DFT results

revTPSS predicts that 87R-silicon carbide (space group R3m) has a calculated minimum direct band gap of 2.942 eV. When SiC (3C, F-43m) is measured, the smallest direct gap is 6.0 eV (298 K).
r2SCAN gives zinc germanium arsenide (space group Aem2) a V/N of 22.7 Å³ per atom. As measured, ZnGeAs2 (I-42d) has a volume of 22.40 Å³/atom (diffraction).
WC gives Pb2ScO3F (space group P4/nmm) a formation energy of -2.32 eV atom⁻¹.
PBEsol predicts that Y3Sc2Ga2N7 (space group I4/mmm) has a formation energy of -1.32 eV atom⁻¹.
PBEsol predicts that Mg4NiO5 (space group C2/m) (spins 120° spiral) has a mean nearest-neighbour (NN) spacing of 2.081 Å.
r2SCAN predicts that Sn3In2Pd3 (space group R-3m) (at 20 GPa) has a lattice constant a of 6.131 Å, a c-axis lattice parameter of 12.86 Å, a ρ of 10.77 g/cm3, a mean nearest-neighbour (NN) spacing of 2.780 Å, a shortest bond length from In to its first coordination sphere of 2.780 Å and a d_max from In to its first coordination shell of 2.780 Å.
LAK gives WZnN2 (space group P63mc) (remark: doubtful: so small a gap may close between the k-points) a calculated band gap of 0.09 eV.
r2SCAN predicts that Ga2In5As2Sb5 (space group R3m) has a V/N of 31.5 Å³ per atom.
PET-OMat-S+D3(BJ) (machine-learned potential) predicts that magnesium indium sulfide (space group R-3m) has a compression modulus of 40 GPa.
HSE06 gives GaNbF3 (space group Pm-3m) an electronic density of states near the Fermi level (within about 0.2 eV) of 1.041 states/eV per atom.
PBEsol gives In3Pt2Co (space group P-3m1) a ρ of 13.09 g/cm3, a mean nearest-neighbour (NN) spacing of 2.737 Å, a lattice constant a of 4.545 Å, a c-axis lattice parameter of 5.625 Å and a mean distance between the platinum site and the 14 closest atoms of 2.997 Å.
r²SCAN+D3(BJ) predicts that ordered Hf0.75Ti0.25SSe (space group P-3m1) (+1.5% biaxial strain in the (0001) plane) has a strain energy E_s of 4.631 meV atom⁻¹ and a ⟨σ_∥⟩ (tension positive) of 2.289 GPa.